compound  symmetry  system  functional  result  experimental value
orthorhombic La2CoO4  Cmce  -  r2SCAN+U  cell volume per atom 13.9 Å³/atom  volume = 13.50 Å³/atom (diffraction)
Li2BaGeSe4  I-42m  -  DFT (r2SCAN)  mass density 4.33 g/cm^3; energy relative to competing phases -24 meV/atom; crystal binding energy relative to isolated atoms 3.74 eV atom⁻¹  density = 4.431 g/cm³ (tetragonal, calculated from X-ray cell)
Li2SiO3 (lithium metasilicate)  Cmc21, No. 36  -  PBE0, of the electrons alone, at long wavelengths  optical birefringence 0.021; real part of the refractive index 1.584  refractive index = 1.611 (at 589 nm, greatest principal value, quoted from Merwin in Kracek)
HgBeSe2  I-42d  temperature: 600, bands: hse06, carriers: holes, doping: 19  strained cells' levels (r2SCAN, without spin-orbit coupling)  deformation potential E_def of the valence band 1.5 eV  -